Simulation summary

wurtzite carborundum, nitrogen on the carbon site, site fraction 1/18 / SCAN / theoretical widest gap near the Fermi level 2.771 eV / theoretical gap between filled and empty levels 0.000 eV; vs lab value: undoped SiC (2H, P63mc): band gap = 3.33 eV (indirect, exciton gap)
Sn3SiC4 (space group P-43m) / PBE / theoretical widest gap near the Fermi level 1.595 eV / theoretical gap between filled and empty levels 1.595 eV
α-tungstic oxide (space group P4/nmm), neutral vacant oxygen site (next to 2 W), 32-atom host supercell / PBEsol / theoretical widest gap near the Fermi level 0.924 eV / theoretical gap between filled and empty levels 0.000 eV; vs lab value: undoped WO3 (P21/c): band gap = 2.6 eV (bulk)
BAlP2 (space group P-4m2) / PBE+D3 (remark: doubtful: the k-points may have missed a band edge, or a crossing of bands) / theoretical widest gap near the Fermi level 0.715 eV / theoretical gap between filled and empty levels 0.715 eV
Mg2HgZnO4 (space group Amm2), neutral vacant zinc site, 32-atom host supercell / r2SCAN / theoretical widest gap near the Fermi level 1.222 eV / theoretical gap between filled and empty levels 0.158 eV
K2PtCl4 (potassium chloroplatinite) (space group P4/mmm) / HSE06+D3(BJ)-ATM / theoretical widest gap near the Fermi level 3.366 eV / theoretical gap between filled and empty levels 3.366 eV
magnesium aluminium oxide spinel / PBE0 / theoretical widest gap near the Fermi level 8.157 eV / theoretical gap between filled and empty levels 8.157 eV
sillimanite (Al2SiO5) (space group Pnma), neutral O vacancy (next to 3 Al), 32-atom cell / HSE06@PBE / theoretical widest gap near the Fermi level 4.384 eV / theoretical gap between filled and empty levels 4.384 eV; vs lab value: undoped Al2SiO5 (Pnma): band gap = 9.1 eV (single crystal, XPS valence edge plus core-level electron energy loss onset)
PdAsP (space group Cc) / PBE (remark: doubtful) / theoretical widest gap near the Fermi level 0.498 eV / theoretical gap between filled and empty levels 0.498 eV; vs lab value: PdAsP (phase not stated): band gap = 0.45 eV
B6P (boron subphosphide) (space group R-3m) / HSE06@PBE / theoretical widest gap near the Fermi level 3.193 eV / theoretical gap between filled and empty levels 3.193 eV; vs lab value: band gap = 3.3 eV (300 K, indirect)
O3-NaRhO2, neutral vacant oxygen site, 28-atom host supercell / PBE / theoretical widest gap near the Fermi level 1.079 eV / theoretical gap between filled and empty levels 1.079 eV; vs lab value: undoped NaRhO2 (R-3m): band gap = 1.8 eV (298 K, UV-vis diffuse reflectance)
ZrSnS4 (space group P-3m1), neutral vacant sulfur site (next to 3 Zr), 24-atom host supercell / PBE+D3(BJ) (remark: doubtful: the moment doesn't fit the electron count, so bands are partly filled on this k-mesh) / theoretical widest gap near the Fermi level 0.813 eV / theoretical gap between filled and empty levels 0.000 eV
WMo3S8 (space group P-6m2) / PBE0 / theoretical widest gap near the Fermi level 1.985 eV / theoretical gap between filled and empty levels 1.985 eV
LiSrN (space group P42/mmc) / PBE / theoretical widest gap near the Fermi level 0.261 eV / theoretical gap between filled and empty levels 0.261 eV
CaCd2P2 (space group P-3m1), zinc on the cadmium site, site fraction 1/12 / HSE03 / theoretical widest gap near the Fermi level 1.594 eV / theoretical gap between filled and empty levels 1.594 eV; vs lab value: undoped CaCd2P2 (P-3m1): band gap = 1.58 eV (powder, photoluminescence)
WMoS2Se2 (space group P-6m2) / PBE / theoretical widest gap near the Fermi level 0.852 eV / theoretical gap between filled and empty levels 0.852 eV; vs lab value: WMoS2Se2 (alloy, P63/mmc): optical gap = 1.74 eV (nanostructure, UV-Vis absorbance)
orthorhombic antimony(III) selenide (space group Pnma), silicon on the antimony site (5-fold site), 12.5% Si doping / rev-vdW-DF2 / theoretical widest gap near the Fermi level 0.244 eV / theoretical gap between filled and empty levels 0.000 eV; vs lab value: undoped Sb2Se3 (orthorhombic, Pnma): band gap = 1.2 eV
WMo3S5Se3 (space group Pm) / HSEsol / theoretical widest gap near the Fermi level 1.201 eV / theoretical gap between filled and empty levels 1.201 eV
In5Al3P7As (space group Cm), lead on the indium site (site 1 of 4), 20% Pb doping / HSEsol / theoretical widest gap near the Fermi level 0.654 eV / theoretical gap between filled and empty levels 0.000 eV
MgSiO3 (magnesium metasilicate) (space group Imm2) / PBE0@PBE / theoretical widest gap near the Fermi level 7.029 eV / theoretical gap between filled and empty levels 7.029 eV; vs lab value: MgSiO3 (enstatite, Pbca): band gap = 8.8 eV (300 K, normal-incidence specular reflectance)
SnS2 (space group Fd-3m), neutral Sn vacancy, 48-atom cell / HSE06@PBE (remark: doubtful) / theoretical widest gap near the Fermi level 0.964 eV; vs lab value: undoped SnS2 (phase not stated): band gap = 2.18 eV (bulk)
ScInSiGeO7 (space group P1) / HSE03 / theoretical widest gap near the Fermi level 4.614 eV / theoretical gap between filled and empty levels 4.614 eV
InGa2N3 (space group P3m1) / LDA / theoretical widest gap near the Fermi level 0.580 eV / theoretical gap between filled and empty levels 0.580 eV
theta-Al2O3 (space group C2/m), Zr substituting for Al (4-fold site), 1 in 12 / HSE06@PBE / theoretical widest gap near the Fermi level 4.420 eV / theoretical gap between filled and empty levels 1.441 eV / net spin moment of the cell 1 μB / largest spin moment on one atom 0.504 μB; vs lab value: undoped Al2O3 (θ, C2/m): band gap = 7.4 eV
CuPt-ordered GaAlAs2, cadmium on the gallium site, site fraction 1/7 / LDA / theoretical widest gap near the Fermi level 0.881 eV / theoretical gap between filled and empty levels 0.000 eV
4H-germanium carbide, neutral vacant carbon site (site 2 of 2), -2% biaxial strain in the (0001) plane, 32-atom supercell / HSE06+D3(BJ) / theoretical widest gap near the Fermi level 0.303 eV / theoretical gap between filled and empty levels 0.000 eV
La2TaNbO8 (space group P2), neutral vacant oxygen site (site 4 of 4), 24-atom host supercell / AM05 / theoretical widest gap near the Fermi level 2.677 eV / theoretical gap between filled and empty levels 0.730 eV
GeBiSb3Te7 (space group P3m1), neutral vacant antimony site (site 2 of 3), 36-atom host supercell / PBEsol0 / theoretical widest gap near the Fermi level 0.609 eV / theoretical gap between filled and empty levels 0.000 eV
ScSi2TaO8 (space group I-4m2), neutral Si vacancy (site 1 of 2), 36-atom cell / HSE06 / theoretical widest gap near the Fermi level 3.760 eV / theoretical gap between filled and empty levels 3.760 eV
ZnS (zinc(II) sulfide) (space group Cm) / PBE / theoretical widest gap near the Fermi level 2.039 eV / theoretical gap between filled and empty levels 2.039 eV; vs lab value: ZnS (sphalerite, F-43m): band gap = 3.8 eV (p-type)
CdZnTe2 (space group P3m1), indium on the cadmium site (site 1 of 2), site fraction 1/8 / HSE06 / theoretical widest gap near the Fermi level 1.269 eV / theoretical gap between filled and empty levels 0.000 eV
MgZnO2 (space group Cm), neutral vacant oxygen site (site 5 of 8), 32-atom host supercell / HSE06 / theoretical widest gap near the Fermi level 2.565 eV / theoretical gap between filled and empty levels 2.565 eV; vs lab value: Mg0.5Zn0.5O (alloy): band gap = 4.5 eV (film)